First-principles data

With sX-LDA, we obtain for Cd₆Zn₄SeSTe₈ in #1 a calculated minimum vertical band gap of 1.321 eV.
Calculations on tin carbide (SnC) in #186 (+1.6% uniaxial strain along [11-20]) with HSE06@PBE yield a calculated minimum vertical band gap of 1.481 eV.
With GW (G0W0@PBE), we obtain for LiCl in Pm-3m a calculated minimum vertical band gap of 7.367 eV. As measured, LiCl (NaCl structure, Fm-3m) has a band gap of 9.4 eV.
Calculations on Pb₃SeTe₂ in #139 (at 3 GPa) with LC-ωPBE yield a calculated minimum vertical band gap of 4.534 eV.
Calculations on silicon carbide (SiC) in #156 with MN12-SX yield a calculated minimum vertical band gap of 4.005 eV and a directionally averaged hole effective mass (harmonic mean) of 0.540 m₀. In the lab, SiC (6H, P63mc) shows a hole mass of 1 m_e (single overall value). In the lab, SiC (cubic, F-43m) shows a smallest direct gap of 6.0 eV (300 K).
With HSE06 hybrid DFT, we obtain for CuAg3Hg2Si2S8 in P1 a calculated minimum vertical band gap of 1.681 eV.
With r²SCANh, we obtain for CdSc2SnO6 in R3 (-1% uniaxial strain along [0001]) a calculated minimum vertical band gap of 4.143 eV and a median optical transition energy of 9.288 eV.
With GW (G0W0@r²SCAN), we obtain for Zn₃HgS₄ in #156 (+2% biaxial strain in the (0001) plane, other dimensions held) a calculated minimum vertical band gap of 1.857 eV.
Calculations on Hg₂Zn₃MgS₂Se₄ in #8 with PBE0 yield a calculated minimum vertical band gap of 2.092 eV.
Calculations on LiSbS₂ in #62 with M06-SX yield a calculated minimum vertical band gap of 2.683 eV and a median optical transition energy of 5.398 eV.
With HSE06 hybrid DFT, we obtain for TeS in #1 a calculated minimum vertical band gap of 1.386 eV.
With HSE06 hybrid DFT, we obtain for Ba2MgUO6 in Fm-3m a calculated minimum vertical band gap of 4.000 eV.
Calculations on orthorhombic SnWO₄ with HSE06 hybrid DFT yield a calculated minimum vertical band gap of 2.212 eV. As measured, SnWO4 (β, cubic, P213) has a band gap of 2.6 eV.
Calculations on Sr2AlNbO6 in Fm-3m with GLLB-SC yield a calculated minimum vertical band gap of 5.575 eV.
Calculations on ZrPtS4 in P2/m (+1% uniaxial strain along [001], other dimensions held) with optB88-vdW yield a calculated minimum vertical band gap of 0.911 eV.
With HSE06 hybrid DFT, we obtain for SnTl₂SeTe in #11 a calculated minimum vertical band gap of 0.942 eV and a median optical transition energy of 2.949 eV.
With HSE06 hybrid DFT, we obtain for Mg2CdZnTe4 in Cm (-1.5% uniaxial strain along [001], other dimensions held) a calculated minimum vertical band gap of 2.332 eV and a directionally averaged hole effective mass (harmonic mean) of 0.388 m₀.
With DD-PBE0, we obtain for AlNaSe₂ in #122 (-1.6% uniaxial strain along [110]) a calculated minimum vertical band gap of 4.282 eV.
With HSE06 hybrid DFT, we obtain for Ge3Bi2Te6 in R-3m (+1.8% shear strain between [1-100] and [0001]) a calculated minimum vertical band gap of 1.008 eV. Experimentally, unstrained Ge3Bi2Te6 (R-3m) has a band gap of 0.24 eV (0 K, intrinsic conductivity against temperature).
With HSE06 hybrid DFT, we obtain for beta-cesium lead bromide (+2.4% biaxial strain in the (001) plane) a calculated minimum vertical band gap of 2.647 eV, a directionally averaged hole effective mass (harmonic mean) of 0.223 m₀, a strain-induced change in total energy of 5.103 meV/atom and a ⟨σ∥⟩ (tension positive) of 0.761 GPa. When unstrained CsPbBr3 (Pnma) is measured, the hole mass is 0.24 m_e (single crystal, angle-resolved photoelectron spectroscopy).
Calculations on wurtzite zinc sulfide with DFT (PBEsol) yield a calculated minimum vertical band gap of 2.155 eV. Experiment gives it a band gap of 3.91 eV (2H, 2 K, gap at Gamma).
With HSE12, we obtain for lanthanum disilicate (La₂Si₂O₇) in #12 (on the lattice of Gd2Si2O7) a calculated minimum vertical band gap of 7.159 eV.
Calculations on MgTiF6 in P-31c (+3% uniaxial strain along [0001], other dimensions held) with HSE06 hybrid DFT yield a calculated minimum vertical band gap of 6.969 eV, a strain-induced change in total energy of 3.114 meV/atom and an applied uniaxial stress (σ > 0 for tension) of 3.303 GPa.
With HSE06+D3(BJ), we obtain for sulfur (S) in #58 (at 1.5 GPa) a calculated minimum vertical band gap of 3.193 eV.
With GFN1-xTB (tight binding), we obtain for PbGeSi₄N₈ in #82 (+3% shear strain between [100] and [001]) a calculated minimum vertical band gap of 2.395 eV.
Calculations on AlGa₂N₃ in #156 (+1% biaxial strain in the (0001) plane) with evGW0@r²SCAN yield a calculated minimum vertical band gap of 4.130 eV. Measurements on AlGa2N3 (alloy, P63mc) find a band gap of 4.09 eV (film, photoluminescence peak).
With evGW0@r²SCAN, we obtain for C₂H₂N₂S₂ in #61 (at 1.5 GPa) a calculated minimum vertical band gap of 5.127 eV.
With r2SCAN meta-GGA, we obtain for C40 chromium disilicide (+0.5% uniaxial strain along [0001]) a calculated minimum vertical band gap of 0.798 eV. As measured, unstrained CrSi2 (P6222) has a smallest direct gap of 0.67 eV (optical absorption).
Calculations on CaAsS3 in R-3 (on the lattice of CaPS3) with r²SCAN+rVV10 yield a calculated minimum vertical band gap of 2.437 eV.
Calculations on RbAsBr₄ in #5 with r2SCAN meta-GGA yield a calculated minimum vertical band gap of 2.753 eV.
With WC, we obtain for K₅H₄Br in #166 a calculated minimum vertical band gap of 3.466 eV.
Calculations on lithium tantalate (LiTaO₃) in #227 with HSE06@PBE yield a calculated minimum vertical band gap of 4.645 eV. Experimentally, LiTaO3 (R3c) has a smallest direct gap of 4.9 eV (298 K).